Computed values

Within r2SCAN+U, Hg2V3F12 [C2/m] (remark: the magnetic order is undecided) is found to have a net magnetization of 0.29 μ_B/atom.

Cs2KOF [P-1] was studied in HSE06, where its calculated E_gap equals 2.58 eV.

Mg₂SCl₂ [P3̄m1, trigonal] (orbitals: Cl Mg S) was studied in r2SCAN+rVV10, where its E_exf equals 12.3 meV/Å², its Cl s-projected share of the highest occupied states of the isolated monolayer equals 0.0 %, its Cl p contribution to the monolayer valence band maximum equals 2 %, its Mg s-projected share of the highest occupied states of the isolated monolayer equals 0.0 %, its S s-projected share of the highest occupied states of the isolated monolayer equals 0.0 % and its S p contribution to the monolayer valence band maximum equals 97 %.

Within r2SCAN, NaCaSiO₃(OH) [P2₁, monoclinic] is found to have a V/N of 11.6 Å^3/atom. Experiment gives it a volume of 11.62 Å³/atom (diffraction).

K₂CuTaSe₄ [P4̄2m, tetragonal] was studied in HSE06, where its calculated E_gap equals 2.99 eV.

BaFeSi₂O₆ [C2/c, monoclinic] was studied in r2SCAN+U, where its E_form equals -2.88 eV per atom.

Ba₄SbI₅ [Cmmm, orthorhombic] was studied in DD-r2SCANH with spin-orbit coupling, where its minimum direct energy gap less the fundamental gap with the dielectric-dependent hybrid DD-r²SCANH equals 0.00 eV.

Within r2SCAN+rVV10, MgZn₃Se₄ [P4̄3m, cubic] is found to have a net magnetization of 0.00 μ_B/atom.